wurtzite gallium antimonide (space group P6₃mc) was studied in PBEsol, where its density equals 5.568 g/cm³, its mean distance to the nearest neighbour equals 2.644 Å, its lattice constant a equals 4.309 Å, its lattice constant c equals 7.103 Å and its mean distance from the Sb site to its 4 nearest neighbours equals 2.647 Å. Experiment gives GaSb (zinc blende, F-43m) a density of 5.65 g/cm³.
Within PBE, zinc-blende aluminum phosphide (ε_[001] = -1%, uniaxial) is found to have a hole mass (harmonic mean over directions) of 0.348 m_e, an energy relative to the unstrained cell of 0.572 meV/atom and a uniaxial stress, positive in tension of -0.831 GPa.
Within MACE-MPA-0 (machine-learned potential), CuAu-ordered In₀.₅Ga₀.₅P ((001) plane strained biaxially by +2%, remaining dimensions unchanged) is found to have an energy relative to the unstrained cell of 9.162 meV/atom and a mean in-plane stress, positive in tension of 2.923 GPa.
ordered Sc₀.₅Al₀.₅N (space group P4̄m2) ((100) plane strained biaxially by +1.5%) was studied in PBE, where its hole mass (harmonic mean over directions) equals 1.939 m_e, its energy relative to the unstrained cell equals 5.647 meV/atom and its mean in-plane stress, positive in tension equals 4.717 GPa.
SnSiO4 (space group Cmmm) was studied in MACE-MPA-0 (machine-learned potential), where its formation energy equals -2.18 eV/atom.
Within PBEsol, rock-salt titanium nitride (space group Fm3̄m) ((110) plane strained biaxially by +0.5%) is found to have a phonon-limited resistivity at 300 K of 14.8 μΩ cm. Experimentally, unstrained TiN (face-centred cubic, Fm-3m) has a resistivity of 21.7 μΩ cm.
B1 lithium chloride was studied in r2SCAN, where its volume equals 16.5 Å³/atom. As measured, it has a volume of 17.00 Å³/atom (diffraction).
Within revPBE, wurtzite boron nitride (sheared by +2.25% between the [112̄0] and [0001] axes) is found to have a mean electron effective mass of 0.43 m_e.